Calculated properties

Q: What does DFT (LDA) give for TiFePt$_{2}$Ni$_{4}$ (Pmmm, orthorhombic) (at the lattice parameters of MnFePt$_{2}$Ni$_{4}$)?
A: The calculated E$_{gap}$ is 0.00 eV.

When Zr3Al (Pm-3m) is measured, the volume is 21.18 Å³/atom (diffraction).
Q: What does DFT-PBEsol give for Zr$_{3}$Al (Pm$\bar{3}$n, cubic)?
A: The mean atomic volume is 20.6 A^3/atom.

Q: What does DFT-PBE give for ordered Mg$_{0.5}$Zn$_{0.5}$Te (R3m, rhombohedral) ([11$\bar{2}$0] axis strained uniaxially by -1.5%)?
A: The calculated E$_{gap}$ is 1.37 eV.

Q: What does rev-vdW-DF2 give for MoSSe (P$\bar{3}$m1, trigonal)?
A: The lowest optical phonon frequency at Γ (imaginary shown as negative) is 26.55 1/cm.

As measured, unstrained Ni3TeO6 (R3) has a volume of 10.37 Å³/atom (292 K, diffraction).
Q: What does SevenNet-0 (machine-learned potential) give for nickel orthotellurate (Ni$_{3}$TeO$_{6}$) (R3, rhombohedral) ((0001) plane strained biaxially by -2%)?
A: The mean atomic volume is 10.5 A^3/atom.

Q: What does DFT-r2SCAN give for Cs$_{2}$KAsI$_{6}$ (Fm$\bar{3}$m, cubic) (remark: doubtful)?
A: The m$_{h}$* (harmonic average over directions) is 1.191 m₀.

Q: What does MACE-MPA-0 (machine-learned potential) give for InGa$_{7}$P$_{5}$As$_{3}$ (Cm, monoclinic) ([010] axis strained uniaxially by +1%)?
A: The E$_{strain}$ is 0.716 meV per atom and the uniaxial stress (tension positive) is 1.014 GPa.

Measurements on CuGaS2 (I-42d) find a band gap of 2.43 eV (chalcopyrite, direct).
Q: What does PBEsol+D3(BJ) give for chalcopyrite copper gallium sulfide?
A: The calculated E$_{gap}$ is 1.20 eV.

Task: estimate the DFT-PBE result for CuAu-ordered GaAs$_{0.5}$Sb$_{0.5}$ (P$\bar{4}$m2, tetragonal) ([001] axis strained uniaxially by +4.5%) (remark: doubtful).
Answer: average lateral strain -1.220 %

Q: What does DFT-PBEsol give for an isolated sheet of ordered Sb$_{2}$Se$_{2.5}$S$_{0.5}$ (uniaxially strained in-plane by -0.8%, normal to a shortest lattice vector)?
A: The a-axis length is 3.917 Å, the b lattice parameter is 13.99 Å, the average nearest-neighbor distance is 2.609 Å, the z$_{max}$ − z$_{min}$ of the atomic positions is 6.917 Å, the shortest Se–neighbor distance in the first coordination shell is 2.615 Å and the longest Se bond length in the first coordination shell is 3.143 Å.

Q: What does SevenNet-l3i5 (machine-learned potential) give for NiCuIn (P3m1)?
A: The mean atomic volume is 14.7 A^3/atom.

Task: estimate the DFT-PBEsol result for LaYLu$_{2}$O$_{6}$ (Pm, monoclinic) ([100] axis strained uniaxially by -2%).
Answer: average electron effective mass 0.61 m₀

Task: estimate the DFT-PBE result for SnWO5 (Pmc21) (+1% biaxial strain in the (100) plane).
Answer: mean atomic volume 16.9 A^3/atom

Q: What does DFT-PBEsol give for Ta$_{2}$CoNiSi$_{2}$ (R3m, rhombohedral) (shear strain of +1.12% between the [11$\bar{2}$0] and [1$\bar{1}$00] directions)?
A: The average nearest-neighbor distance is 2.405 Å, the shortest Ta–neighbor distance in the first coordination shell is 2.394 Å and the longest Ta bond length in the first coordination shell is 2.439 Å.

Q: What does DFT-PBE give for MgCdZn$_{2}$O$_{4}$ (Pm, monoclinic) ((100) plane strained biaxially by +2%)?
A: The a-axis length is 4.584 Å, the b lattice parameter is 3.411 Å, the unit cell dimension c is 6.881 Å, the ρ is 5.116 g/cm^3, the average nearest-neighbor distance is 2.031 Å and the shortest Zn–neighbor distance in the first coordination shell is 2.003 Å.

In the lab, Ti (P63/mmc) shows a volume of 17.66 Å³/atom (diffraction).
Q: What does SevenNet-0 (machine-learned potential) give for hexagonal close-packed titanium?
A: The mean atomic volume is 17.4 A^3/atom.

Task: estimate the DFT-PBE result for Zr$_{3}$CrN$_{4}$ (Pm$\bar{3}$m, cubic).
Answer: net magnetization 0.40 μB/atom

Experiment gives CuInSe2 (I-42d) a volume of 24.30 Å³/atom (293 K, diffraction).
Q: What does PW91 give for chalcopyrite copper indium diselenide?
A: The mean atomic volume is 25.4 A^3/atom.

Task: estimate the PET-OMat-S (machine-learned potential) result for NiTeSe (P3m1, trigonal) ([0001] axis strained uniaxially by +1%).
Answer: mean atomic volume 20.5 A^3/atom

When unstrained NbMnSi (P-62m) is measured, the volume is 14.07 Å³/atom (diffraction).
Task: estimate the DFT-PBEsol result for NbMnSi (P$\bar{6}$2m, hexagonal) ((0001) plane strained biaxially by +3%).
Answer: mean atomic volume 13.6 A^3/atom

Q: What does r2SCAN+rVV10 give for Si$_{5}$CGe$_{4}$ (Imm2, orthorhombic) ((001) plane strained biaxially by +1.5%, remaining dimensions unchanged)?
A: The E$_{strain}$ is 5.871 meV per atom and the average in-plane stress (tensile positive) is 3.279 GPa.

Task: estimate the PW91 result for ordered SnS$_{0.5}$Te$_{0.5}$ (Cm, monoclinic) ([100] axis strained uniaxially by -3%).
Answer: mean atomic volume 28.8 A^3/atom

Q: What does DFT-PBEsol give for Mg2CdZnO4 (P4/mmm) (at 6 GPa)?
A: The change in cell volume is -3.396 %.

Q: What does LAK give for Li$_{3}$In$_{2}$ (R$\bar{3}$m, rhombohedral)?
A: The mean density of states in a window of roughly ±0.2 eV centred on E$_{F}$ is 0.202 states/eV per atom.

Q: What does MACE-MPA-0 (machine-learned potential) give for TaZrCu (I4mm, tetragonal)?
A: The elastic stiffness coefficient c$_{44}$ is 50.04 GPa, the Poisson's ratio from the Hill-averaged bulk and shear moduli is 0.384, the longitudinal sound velocity v$_{l}$ (polycrystalline) is 3.921 km s⁻¹, the speed of sound (shear waves, polycrystal) is 1.702 km s⁻¹ and the elastic Debye temperature θ$_{D}$ is 219.9 K.

Task: estimate the MACE-MPA-0 (machine-learned potential) result for RuRhCo$_{2}$Al$_{4}$ (Pmm2, orthorhombic) ([001] axis strained uniaxially by +1%).
Answer: E$_{strain}$ 1.137 meV per atom and uniaxial stress (tension positive) 2.884 GPa

Task: estimate the DFT-PBE result for Hf3ZrO8 (Amm2) (+1.6% uniaxial strain along [100]) (remark: doubtful).
Answer: m$_{h}$* (harmonic average over directions) 1.191 m₀

When unstrained CuCrO2 (R-3m) is measured, the volume is 10.91 Å³/atom (diffraction).
Q: What does PET-OMat-S (machine-learned potential) give for cuprous chromite (CuCrO$_{2}$) (C2/m, monoclinic) ((001) plane strained biaxially by +0.5%) (remark: doubtful)?
A: The mean atomic volume is 11.6 A^3/atom.

Task: estimate the DFT-r2SCAN result for PbSiCSn (P3m1, trigonal).
Answer: mean atomic volume 22.3 A^3/atom

Q: What does PET-OMAD-S+D3(BJ) (machine-learned potential) give for In$_{4}$AlAs$_{2}$Sb$_{3}$ (R3m, rhombohedral)?
A: The lowest optical phonon frequency at Γ (imaginary shown as negative) is 26.03 1/cm.

Q: What does PET-OMAD-S (machine-learned potential) give for ordered GeTe$_{0.25}$Se$_{0.75}$ (R3m, rhombohedral) (pressurized to 8 GPa)?
A: The lowest optical phonon frequency at Γ (imaginary shown as negative) is 36.22 1/cm.

Q: What does DFT-PBEsol give for Mn$_{2}$NiAuSb$_{2}$ (R3m, rhombohedral) (pressurized to 2 GPa)?
A: The change in cell volume is -1.799 %.